crystal, symmetry, theory, remark, result, expt.
LiLa2TaO6, I4/m, HSE06 hybrid DFT, -, computed least direct gap 5.09 eV, -
trigonal Cr2YO6, P-31m, r²SCAN+U, -, largest atomic moment 1.60 μB; magnetisation 0.34 T; size of the spin polarisation at Fermi level 100 %; lead of parallel spins over the best other order 43 meV per magnetic atom, -
cadmium chromium selenide spinel, -, r²SCAN+rVV10, -, magnetic moment 0.9 μB per atom, "saturation moment per atom 0.8443 μB (single crystal, 4.5 K, dc saturation magnetization at 60 kOe)"
monoclinic MnNaSe2, C2/m, r2SCAN meta-GGA, -, formation energy -1.0 eV per atom, -
tetragonal Mo2NH, I41/amd, r2SCAN meta-GGA, -, magnetic moment 0.0 μB per atom, -
BeCO3, P3121, PBE0, -, computed least direct gap 9.04 eV; density 2.63 g/cm³; energy above competing phases 48 meV/atom, -
hexagonal Mo3P5, P-6m2, r2SCAN meta-GGA, -, magnetic moment 0.0 μB per atom, -
orthorhombic GaAu2BS4, I222, r2SCAN meta-GGA, -, magnetic moment 0.0 μB per atom, -
cubic InMgLaLi, F-43m, r2SCAN meta-GGA, -, volume 24 Å³ per atom, -
monoclinic Fe2TiSc3Si4, Cm, r2SCAN meta-GGA, -, volume that the moments add 1.95 %; magnetic deformation 0.41 %, -
Cs2NaAl3F12, R-3m, r2SCAN meta-GGA, -, density 3.82 g/cm³; energy above competing phases -28 meV/atom; cohesive energy 4.99 eV/atom, -
orthorhombic nickel hydrogencyanamide, Pnnm, r²SCAN+rVV10, -, volume 10 Å³ per atom, "volume 10.16 Å³/atom (293 K, diffraction)"
trigonal SnFe2MnS6, P-3m1, HSE06 hybrid DFT, -, computed band gap 0.9 eV, -
tetragonal Os4EuB4, P42/nmc, r2SCAN meta-GGA, -, volume 12 Å³ per atom, -
orthorhombic WCoI5, Cmme, r²SCAN+U+rVV10, -, density 5.38 g/cm³; energy above competing phases 33 meV/atom, -
tetragonal Mn4LiO8, I41/a, r²SCAN+U, the magnetic order is undecided, magnetic moment 1.0 μB per atom, -
orthorhombic lithium metaborate, Pna21, derived from r²SCAN and from diffusion Monte Carlo on cohesion (with LDA's fixed nodes), -, cohesive energy per volume by diffusion Monte Carlo 0.830 eV/Å³, -
rhombohedral BiKTe2, R-3m, DFT (PBE), -, density 5.49 g/cm³; energy above competing phases -54 meV/atom; cohesive energy 2.68 eV/atom, -
triclinic NaKB2S4, P-1, r²SCAN+rVV10, -, energy above competing phases 67 meV/atom, -
monoclinic strontium metasilicate, Cm, evGW0, -, computed band gap 7.8 eV, -
NaTaO3, Cmcm, HSE06 hybrid DFT, -, volume 12 Å³ per atom, NaTaO3 (Pnma): volume 12.54 Å³/atom (diffraction)
orthorhombic RhCaBaH5, Imm2, r2SCAN meta-GGA, -, formation energy -0.6 eV per atom, -
BaSrLu2O5, P4/mmm, HSE06 hybrid DFT, -, magnetic moment 0.0 μB per atom, -
trigonal HfGa2S4, P3m1, r²SCAN+rVV10, -, magnetic moment 0.0 μB per atom, -
trigonal CrNiF6, P-31c, r²SCAN+U, -, largest atomic moment 1.77 μB; magnetisation 0.00 T; lead of parallel spins over the best other order -11.6 meV per magnetic atom, -
Cd3ZnS4, P-43m, r2SCAN meta-GGA, -, volume 24 Å³ per atom, -
tetragonal YB2C2, P4/mbm, r2SCAN meta-GGA, -, density of C p states at the Fermi level 0.026 per eV per atom of any kind, -
rhombohedral chromium trifluoride, R-3c, DFT (PBE), -, density 3.60 g/cm³; cohesive energy 4.55 eV/atom, "density 3.78 g/cm³ (specific gravity, anhydrous), cohesive energy 4.35 eV per atom (heats of formation)"
orthorhombic Pt2Ni3Th, Amm2, r2SCAN meta-GGA, -, density 14.04 g/cm³; energy above competing phases 28 meV/atom; cohesive energy 5.86 eV/atom; states at Fermi level 0.70 per eV per atom, -
NaY(PO4)F, C2/m, r2SCAN meta-GGA, -, volume 12 Å³ per atom, -
triclinic SnLi2Rb2O4, P-1, G0W0 with the Bethe-Salpeter equation (from r²SCAN), -, computed optical gap by G0W0 and the Bethe-Salpeter equation 4.29 eV; energy of the lowest direct exciton by G0W0 and the Bethe-Salpeter equation 4.30 eV; computed binding energy of the exciton that the optical gap counts 1.00 eV, -
monoclinic Ga3CuYb, C2/m, r2SCAN meta-GGA, -, magnetic moment 0.0 μB per atom, -